Simulation summary

PET-OMat-S (machine-learned potential) gives Mg3Zn5SSe7 (space group No. 6) (+3% (010) biaxial strain) a volume of 25 Å3/atom. PET-OMat-S (machine-learned potential) gives Ti2Fe4SnC (space group P4/mmm) (at 12 GPa) a volume of 11 Å3/atom. r2SCAN gives In2AlSb3 (space group No. 164) a volume of 27 Å3/atom. PET-OMat-S (machine-learned potential) gives Ru2Co3Al5 (space group P-6m2) a volume of 14 Å3/atom. EAM (force field) gives NiCoAl (space group No. 216) a volume of 15 Å3/atom. In experiments on NaI (Fm-3m), the volume is 33.90 Å³/atom (diffraction). r2SCAN predicts that rock-salt sodium iodide has a volume of 34 Å3/atom. r2SCAN gives LuAgSe2 (space group P212121) (-1.2% uniaxial strain along [100]) a volume of 24 Å3/atom. PBEsol predicts that VRuO4 (space group No. 65) (+2% (001) biaxial strain) has a volume of 10 Å3/atom. PET-OMat-S (machine-learned potential) predicts that PtNi6CuAl8 (space group No. 47) (ε_[001] = -1.5%, uniaxial) has a volume of 12 Å3/atom. PET-OMAD-S (machine-learned potential) gives HfZr2C2N (space group No. 156) a volume of 12 Å3/atom. rigid-ion Morse (force field) predicts that Si2GeO6 (space group No. 5) (ε_[100] = +1.5%, uniaxial) has a volume of 14 Å3/atom. Experimentally, unstrained CdCl2 (R-3m) has a volume of 24.94 Å³/atom (diffraction). PET-OMat-S+D3(BJ) (machine-learned potential) gives CdCl2 (space group R-3m) (-1% uniaxial strain along [11-20]) a volume of 25 Å3/atom.